Crystal & Symmetry & System & Theory & Remark & Result & observed \\
\hline
LaYGa$_2$O$_6$ & P4/mmm, No. 123 & - & DFT (PBE) & doubtful & m$_h$* (harmonic average over directions) 0.945 m_e & - \\
YN & P6$_3$/mmc, No. 194 & - & HSE06 hybrid DFT & - & calculated direct band gap 1.976 eV & YN (Fm-3m): smallest direct gap = 1.45 eV (powder, optical absorption edge) \\
NbCrN$_2$ & Pmm2, No. 25 & -1.2% [001] uniaxial strain & CHGNet 0.3.0 (machine-learned potential) & - & E(ε) − E(0) 1.145 meV/atom; uniaxial normal stress (compression negative) -2.932 GPa & - \\
Ti$_3$Co$_3$SiGe$_2$ & P-6, No. 174 & - & DFT (PBEsol) & - & net magnetization 0.01 μB per atom & - \\
BaTiO$_3$ & Amm2, No. 38 & (001) biaxial strain, ε = -2% & GW (G₀W₀@PBE) & - & calculated direct band gap 4.332 eV & unstrained BaTiO3 (tetragonal, P4mm): smallest direct gap = 3.13 eV (single crystal, 298 K, from k^2 extrapolation, optical absorption edge) \\
AlB$_7$P$_8$ & P-6m2, No. 187 & - & PBE+D3(BJ) & - & volume per atom 16.1 Å³ per atom & - \\
ordered In$_{0.4}$Ga$_{0.4}$Al$_{0.2}$As & R3m, No. 160 & (0001) biaxial strain, ε = +3% & GFN1-xTB (tight binding) & - & volume per atom 25.4 Å³ per atom & - \\
Zr4S5Se3 & - & sheet & RPBE & - & EA 5.16 eV & - \\
MnFeCo$_3$Ni$_3$ & R-3m, No. 166 & (0001)-plane biaxial strain: +1.5%, cell clamped out of plane & DFT (PBEsol) & - & average nearest-neighbor distance ⟨d$_{NN}$⟩ 2.491 Å; distance from cobalt to the closest atom in its first coordination shell 2.491 Å; largest Co–ligand distance in the first coordination shell 2.500 Å & - \\
In4Br7 & R-3m & - & DFT-LDA & - & enthalpy of formation -1.02 eV per atom & - \\
WReSe$_3$Te & P3m1, No. 156 & external pressure of 6 GPa & r2SCAN+D3(BJ) & - & DOS within ~0.2 eV of E$_F$ 0.535 states/eV per atom & - \\
A15 W & - & - & GFN1-xTB (tight binding) & - & structural energy difference ΔE relative to the fcc phase -22.41 meV/atom & - \\
CsPbBr2Cl & P4/mmm & +1.6% biaxial strain in the (100) plane & DFT (PBEsol) & - & m$_h$* (harmonic average over directions) 0.162 m_e; E(ε) − E(0) 3.313 meV/atom; mean in-plane stress (negative in compression) 0.871 GPa & - \\
InGa$_2$YN$_4$ & P-42m, No. 111 & - & DFT (PBE) & - & volume per atom 14.5 Å³ per atom & - \\
Mn$_2$FeCo & Pmm2, No. 25 & -2% [001] uniaxial strain & MEAM (force field) & - & E(ε) − E(0) 2.146 meV/atom; uniaxial normal stress (compression negative) -2.892 GPa & - \\
InGaZnO$_4$ & R3m, No. 160 & (0001)-plane biaxial strain: +2%, cell clamped out of plane & DFT (PBEsol) & - & CBM effective mass 0.17 m_e & unstrained InGaZnO4 (amorphous): electron mass = 0.34 m_e \\